{"formula": "NbRu₂", "sg": "No. 227", "xc": "PET-OMat-S (machine-learned potential)", "formation energy [eV per atom]": -0.01}
{"formula": "YAgOTe", "sg": "No. 160", "xc": "SevenNet-0 (machine-learned potential)", "formation energy [eV per atom]": -1.45}
{"formula": "Zn2SeTe", "sg": "P3m1", "xc": "r2SCAN", "formation energy [eV per atom]": -0.67}
{"formula": "Pt₅TlAs", "sg": "No. 123", "xc": "PBE", "formation energy [eV per atom]": -0.13}
{"formula": "LiAgCO₃", "sg": "No. 14", "case": "ordered P21 structure with 83% unlike-atom pairs", "xc": "PBEsol", "formation energy [eV per atom]": -1.35}
{"formula": "AlAgCu", "sg": "Imma", "xc": "PBEsol", "formation energy [eV per atom]": 0.06}
{"formula": "Sr₂YTaF₁₂", "sg": "No. 21", "xc": "LDA", "formation energy [eV per atom]": -4.10}
{"formula": "CrMnBi2", "sg": "Pnnm", "xc": "LDA", "remark": "doubtful: it includes the strain energy of another functional's geometry", "formation energy [eV per atom]": 0.52}
{"formula": "Fe₃PtNi₃", "sg": "No. 160", "xc": "LDA", "remark": "doubtful: it includes the strain energy of another functional's geometry", "formation energy [eV per atom]": 0.12}
{"formula": "Ti₂CdPb", "sg": "No. 47", "xc": "WC", "formation energy [eV per atom]": 0.01}
{"formula": "NbCrSi", "sg": "P-62m", "xc": "PBE", "remark": "doubtful: it includes the strain energy of another functional's geometry", "formation energy [eV per atom]": -0.50}
{"formula": "GeO₂", "sg": "No. 194", "xc": "PBE", "formation energy [eV per atom]": -1.33, "measured": "GeO2 (phase not stated): formation enthalpy = -128.6 kcal/mol (298 K)"}
{"formula": "TaWS₂Se₂", "sg": "No. 156", "xc": "LDA", "remark": "doubtful: it includes the strain energy of another functional's geometry", "formation energy [eV per atom]": -0.90}
{"formula": "Zr₅S₈Se₂", "sg": "No. 164", "xc": "PBEsol", "remark": "doubtful: it includes the strain energy of another functional's geometry", "formation energy [eV per atom]": -1.57}
{"formula": "Pb₂B₂O₅", "sg": "No. 2", "xc": "PBEsol", "formation energy [eV per atom]": -1.96}
{"formula": "SnCdSeTe", "sg": "No. 6", "xc": "r2SCAN+rVV10", "formation energy [eV per atom]": -0.42}
{"formula": "WMoO₆", "sg": "No. 123", "xc": "LDA", "remark": "doubtful: it includes the strain energy of another functional's geometry", "formation energy [eV per atom]": -2.35}
{"formula": "fluorite-type ScH₂", "sg": "No. 225", "xc": "PBEsol", "formation energy [eV per atom]": -0.76, "measured": "formation enthalpy = -201 kJ/mol"}
{"formula": "CsLuTi₂O₆", "sg": "No. 38", "xc": "SevenNet-l3i5 (machine-learned potential)", "formation energy [eV per atom]": -2.86}
{"formula": "YTi2CoH6", "sg": "Amm2", "xc": "MACE-MPA-0 (machine-learned potential)", "formation energy [eV per atom]": -0.38}
{"formula": "Ho₂Fe₁₂P₇", "sg": "No. 174", "xc": "PBE", "formation energy [eV per atom]": -0.74}
{"formula": "InGa5AsSb5", "sg": "Pmm2", "xc": "PET-OMat-S (machine-learned potential)", "formation energy [eV per atom]": -0.14}
{"formula": "InGaSe₂", "case": "two-dimensional crystal", "xc": "r2SCAN", "remark": "doubtful: it includes the strain energy of another functional's geometry", "formation energy [eV per atom]": -0.65}
{"formula": "Ti8Si5Ge3", "sg": "Cm", "xc": "MACE-MPA-0 (machine-learned potential)", "formation energy [eV per atom]": -0.61}
{"formula": "RuCu", "sg": "No. 65", "xc": "PET-OMat-S (machine-learned potential)", "formation energy [eV per atom]": 0.39}
{"formula": "PtReS3Se", "sg": "P3m1", "xc": "PET-OMat-S (machine-learned potential)", "remark": "doubtful: it includes the strain energy of another functional's geometry", "formation energy [eV per atom]": -0.02}
{"formula": "AlB₃P₄", "sg": "No. 215", "xc": "AM05", "formation energy [eV per atom]": -0.23}
{"formula": "MnHg₂Ge₂", "sg": "No. 69", "xc": "vdW-DF-C09", "remark": "not the ground state", "formation energy [eV per atom]": 0.02}
{"formula": "SrMgOsO₄", "sg": "No. 107", "xc": "PBE", "remark": "doubtful: it includes the strain energy of another functional's geometry", "formation energy [eV per atom]": -1.79}
{"formula": "Al₂AsSb", "sg": "No. 156", "xc": "LDA", "formation energy [eV per atom]": -0.26}
{"formula": "Gd₂Ag₂In", "sg": "No. 127", "xc": "PBE+U", "formation energy [eV per atom]": -0.36}
{"formula": "SrMnCu₉P₄", "sg": "No. 12", "xc": "PBE", "formation energy [eV per atom]": -0.24}